r2SCAN meta-GGA run on LuMn₂Ge₂ (I4/mmm) (remark: doubtful) finished: mean atomic volume = 16 Å³ per atom
HSE06 hybrid DFT run on CuGeO₃ (P2₁/c) finished: mean atomic volume = 10 Å³ per atom; vs expt.: CuGeO3 (Pmma): volume 11.98 Å³/atom (diffraction)
GGA-PBEsol run on Ru₃Co₂Ni₂ (Cm) finished: mean atomic volume = 12 Å³ per atom
r2SCAN meta-GGA run on Pt₆Cu₃NiAl₆ (I4mm) finished: mean atomic volume = 14 Å³ per atom
r2SCAN meta-GGA run on IrCoGe₂ (Fm3̄m) finished: mean atomic volume = 14 Å³ per atom
GGA-PBEsol run on CoCuSn2 (P-3m1) finished: mean atomic volume = 17 Å³ per atom
r2SCAN meta-GGA run on MnRuIrGe (F4̄3m) finished: mean atomic volume = 14 Å³ per atom
HSE06 hybrid DFT run on Rb₂SbSnH (P2₁/m) finished: mean atomic volume = 36 Å³ per atom
r2SCAN meta-GGA run on SrRu2SiP (I4mm) finished: mean atomic volume = 18 Å³ per atom
optB86b-vdW run on RhPtGe (F4̄3m) finished: mean atomic volume = 16 Å³ per atom
SevenNet-0 (machine-learned potential) run on Hf2Ta6Si3Ge (C2) finished: mean atomic volume = 17 Å³ per atom
AM05 run on Li₂Ga₂SeTe₃ (C2) finished: mean atomic volume = 28 Å³ per atom
MACE-MPA-0 (machine-learned potential) run on LaAu₂ZnGa (F222) finished: mean atomic volume = 21 Å³ per atom
MACE-MPA-0 (machine-learned potential) run on Y2Ir3Rh (R-3m) finished: mean atomic volume = 18 Å³ per atom
TPSSh run on Mg2AgInSe4 (I-42m) finished: mean atomic volume = 27 Å³ per atom
r2SCAN+D3(BJ)-ATM run on Ba₄Sc₂TaSnO₁₂ (I4/mmm) finished: mean atomic volume = 14 Å³ per atom
GGA-PBEsol run on LN-type ZnSnO₃ finished: mean atomic volume = 11 Å³ per atom
GGA-PBEsol run on V₂MoRu₃ (P4/mmm) finished: mean atomic volume = 14 Å³ per atom
r2SCAN meta-GGA run on rutile-type WO₂ finished: mean atomic volume = 11 Å³ per atom; vs expt.: WO2 (P21/c): volume 11.09 Å³/atom (diffraction)
GGA-PBEsol run on Pd2Cu5 (C2/m) finished: mean atomic volume = 12 Å³ per atom
MACE-MPA-0 (machine-learned potential) run on VFe₃ (Fmmm) finished: mean atomic volume = 12 Å³ per atom
SevenNet-0 (machine-learned potential) run on Rb₂MgHF₃ (Immm) finished: mean atomic volume = 18 Å³ per atom
r2SCAN meta-GGA run on Y3Se2S2 (C2/m) finished: mean atomic volume = 26 Å³ per atom
r2SCAN meta-GGA run on LaPd2Sn2 (C2/m) finished: mean atomic volume = 23 Å³ per atom